PBEsol gives InAl₃As₂Sb₂ (R3m) a bulk modulus B of 58 GPa. optB88-vdW gives ZrTi₂VN₄ (R3m) (remark: doubtful: it includes the strain energy of another functional's geometry) a ΔHf of -1.72 eV atom⁻¹. r²SCAN predicts that HgHf₂Ti (P4/mmm) has a mass density of 12.39 g/cm³, a mean nearest-neighbour distance of 3.020 angstrom, a unit cell dimension a of 3.078 angstrom, a unit-cell edge length c of 8.563 angstrom and a mean Hg-site bond distance (CN = 12) of 3.097 angstrom. PBEsol predicts that TlHCl2 (R-3m) has an average electron effective mass of 0.61 m₀. PBEsol gives KGaSe2 (I4/mcm) a Debye characteristic temperature from elastic data of 215.7 K. r²SCAN+rVV10 gives Cs4In4PoTe3 (I4mm) a ΔHf of -0.67 eV atom⁻¹. HSE06 predicts that SrGa2Si2 (P-3m1) has a lowest ω_opt(Γ) (< 0 if imaginary) of 25.28 cm^-1. optPBE-vdW predicts that RbNaZnF6 (P312) (on the lattice of RbNaHgF6) (remark: doubtful: a missing or small moment may come from starting with too little spin, or none) has a D(E) averaged from about 0.2 eV below to about 0.2 eV above EF of 2.370 states/eV per atom. MACE-MPA-0 (machine-learned potential) predicts that HfZrCu₂ (P4mm) has a V/N of 17.1 Å3/atom. HSE06 predicts that Ba2Rh2Zn (R-3m) (-1.6% biaxial strain in the (0001) plane) has a D(E) averaged from about 0.2 eV below to about 0.2 eV above EF of 0.412 states/eV per atom and an average of the two in-plane principal stresses (tension taken as positive) of -2.298 GPa. PBEsol gives Nb₂CuCS₂ (P3m1) (P = 2.5 GPa) a D(E) averaged from about 0.2 eV below to about 0.2 eV above EF of 0.279 states/eV per atom. r²SCAN predicts that Mg₃Pb₂HgS₆ (P3m1) has a lowest ω_opt(Γ) (< 0 if imaginary) of -25.12 cm^-1. r²SCAN+rVV10 gives TiVC₂ (R3m) a theoretical electronic band gap of 0.00 eV. HSE06 gives TaP2 (P6/mmm) a theoretical electronic band gap of 0.00 eV. PET-OMAD-S+D3(BJ) (machine-learned potential) gives BaMgPH (P63mc) (-1% biaxial strain in the (0001) plane) a lowest ω_opt(Γ) (< 0 if imaginary) of 71.40 cm^-1. PBEsol predicts that Hf₂ZrGa₃ (Cmmm) (under biaxial strain of +0.75% in the (001) plane) (remark: without LO-TO splitting) has a highest phonon wavenumber at q = 0 (without LO–TO splitting) of 220 cm^-1. HSE06 gives Bi₃AlO (Pm-3m) (remark: doubtful) a lowest ω_opt(Γ) (< 0 if imaginary) of -78.97 cm^-1. PBE0 predicts that InAl₃P₂As₂ (P3m1) has a theoretical electronic band gap of 2.94 eV. PBEsol gives HgSe (Cmc21) a V/N of 28.9 Å3/atom. When HgSe (F-43m) is measured, the volume is 28.07 Å³/atom (diffraction). MACE-MPA-0 (machine-learned potential) gives Y₄Ti₄SiGe₃ (I4mm) a ΔHf of -0.71 eV atom⁻¹. r²SCAN predicts that RuPtO₄ (Cmmm) (P = 6 GPa) (remark: without LO-TO splitting) has a highest phonon wavenumber at q = 0 (without LO–TO splitting) of 766 cm^-1. PBEsol predicts that TiRu₃ (Pm-3m) (remark: without LO-TO splitting) has a highest phonon wavenumber at q = 0 (without LO–TO splitting) of 243 cm^-1. HSE06 predicts that Cd₃SnS₃Se (R3m) (with the lattice vectors of Pb₃SnS₃Se) has a theoretical electronic band gap of 1.08 eV. HSE06 predicts that HfTi₃Zr₄N₂ (Fmmm) has a ΔHf of -0.72 eV atom⁻¹.